DFT results

Q: What does DFT-r2SCAN give for the (010) surface plane of monoclinic CSi₇ (space group Cm, no. 8) (3.6-Å-thick slab)?
A: The EA is 4.40 eV.

Q: What does PW91 give for the (010) surface plane of monoclinic SnGe₂STe₂ (space group Cm, no. 8) (8.4-Å-thick slab)?
A: The EA is 4.00 eV.

Q: What does PBE+D4 give for a (010) film of CdAs (about 8 Å thick)?
A: The EA is 3.73 eV.

Q: What does DFT-PBE give for the (001) surface plane of rock-salt PbS (5.9-Å-thick slab)?
A: The EA is 2.82 eV.
Experimentally, PbS (Fm-3m) has an electron affinity of 4.6 eV (300 K).

Task: estimate the DFT-HSE06 result for the (110) surface plane of tetragonal ZnSnSb₂ (space group I-42d, no. 122) (4.4-Å-thick slab).
Answer: EA 4.14 eV

Task: estimate the DFT-PBEsol result for the (010) surface plane of monoclinic ordered Cd₀.₇₅Zn₀.₂₅S₀.₂₅Se₀.₇₅ (space group Cm, no. 8) (4.2-Å-thick slab).
Answer: EA 3.66 eV

Q: What does DFT-r2SCAN give for the (001) surface plane of stishovite (SiO₂) (6.7-Å-thick slab)?
A: The EA is 3.89 eV.
Experiment gives SiO2 (amorphous) an electron affinity of 0.9 eV (300 K, approximate).

Q: What does DFT-PBEsol give for the (11-20) surface plane of trigonal ordered InP₀.₅Sb₀.₅ (space group P3m1, no. 156) (8.7-Å-thick slab)?
A: The EA is 3.89 eV.

Q: What does DFT-PBE give for a sheet of Sn3SiS4Se4 (remark: doubtful)?
A: The EA is 5.61 eV.

Q: What does DFT-PBE give for the (0001) surface plane of rhombohedral Y₂O₃ (space group R-3c, no. 167) (10.1-Å-thick slab)?
A: The EA is 1.26 eV.
Experiment gives Y2O3 (Ia-3) an electron affinity of 1.84 eV.

Q: What does PBE0@PBE give for the (11-20) surface plane of CuPt-ordered InP₀.₅As₀.₅ (space group R3m, no. 160) (4.2-Å-thick slab)?
A: The EA is 2.99 eV.

Q: What does PBE0@PBE give for a 2D sheet of monoclinic ordered Cd₀.₅Zn₀.₅ClBr (space group Cm, no. 8) (2-layer)?
A: The EA is 3.11 eV.

Task: estimate the DFT-r2SCAN result for a sheet of Sn2GeS2Se4 (remark: doubtful).
Answer: EA 5.40 eV

Task: estimate the DFT-r2SCAN result for the (101) surface plane of tetragonal GeO₂ (7.3-Å-thick slab).
Answer: EA 4.72 eV

Task: estimate the DFT-HSE06 result for the (001) surface plane of rock-salt RbCl (13.1-Å-thick slab).
Answer: EA 0.94 eV
As measured, RbCl (Fm-3m) has an electron affinity of 0.5 eV (film, photoelectric yield with synchrotron radiation).

Task: estimate the DFT (LDA) result for neutral V(N) in a sheet of BN (supercell of 32 atoms).
Answer: EA 3.22 eV